At the r²SCAN level, ordered Hg0.2Zn0.8Te (No. 119) shows a volume of 29.9 Å3/atom.

According to N12, Cu3Rb2KAs2 (No. 166) has a volume of 26.1 Å3/atom.

According to r²SCAN, AgCuTa (No. 129) has a volume of 15.7 Å3/atom.

At the HSE06 level, Be2Cd3S4Se (No. 160) shows a volume of 21.4 Å3/atom.

According to r²SCAN, FeAgSb (No. 129) has a volume of 18.7 Å3/atom.

At the HSE06 level, Pd2Ta3HfSi4 (No. 8) shows a volume of 15.3 Å3/atom.

At the PBEsol level, AgKSe (No. 194) shows a volume of 26.7 Å3/atom. Experiment gives AgKSe (P4/nmm) a volume of 25.84 Å³/atom (diffraction).

At the PBEsol level, Al3PAs2 (No. 44) (+3% biaxial strain in the (001) plane) shows a volume of 22.7 Å3/atom.

At the HSE06 level, β-cristobalite SiO2 (I-42d) (+3% uniaxial strain along [100]) shows a volume of 16.1 Å3/atom. As measured, unstrained SiO2 (P3221) has a volume of 12.56 Å³/atom (diffraction).

According to r²SCAN, ordered WSi0.5Ge1.5 (No. 5) has a volume of 14.7 Å3/atom.

According to PET-OMAD-S (machine-learned potential), Ag2HgSnS2Se2 (Fmm2) (-1.2% biaxial strain in the (001) plane) has a volume of 25.4 Å3/atom.

According to PBEsol, Hg4MgSeTe4 (No. 44) (at 2 GPa) has a volume of 31.5 Å3/atom.

At the LDA level, ZnPtSr2 (No. 160) shows a volume of 30.7 Å3/atom.

According to PET-OMat-S (machine-learned potential), D03 triiron silicide (-0.8% uniaxial strain along [001]) has a volume of 10.8 Å3/atom. In the lab, unstrained Fe3Si (Fm-3m) shows a volume of 11.34 Å³/atom (diffraction).

According to PBEsol+D3, AuLiH2 (No. 166) (-1% uniaxial strain along [11-20]) has a volume of 9.4 Å3/atom.

According to r²SCAN, ZnFe2Y (No. 160) (remark: doubtful) has a volume of 17.8 Å3/atom.

At the MS-B86bl level, PdK2O2 (No. 36) shows a volume of 17.6 Å3/atom.

At the GFN1-xTB (tight binding) level, ordered In0.6Ga0.4P (No. 160) shows a volume of 24.6 Å3/atom.

According to r²SCAN+SOC, SnZn6Nb (No. 123) has a volume of 16.2 Å3/atom.

At the LDA level, FeAl (Cmcm) shows a volume of 11.9 Å3/atom. As measured, FeAl (Pm-3m) has a volume of 12.32 Å³/atom (diffraction).

According to optB88-vdW, Zr2PtS3Se3 (P3m1) has a volume of 23.4 Å3/atom.

At the r²SCAN level, LaInCu2O4 (P2/m) shows a volume of 15.9 Å3/atom.

According to r²SCAN+rVV10, Cu2Pt (No. 63) has a volume of 12.7 Å3/atom.

At the MS1 level, W3Ta2Zr (No. 123) shows a volume of 17.2 Å3/atom.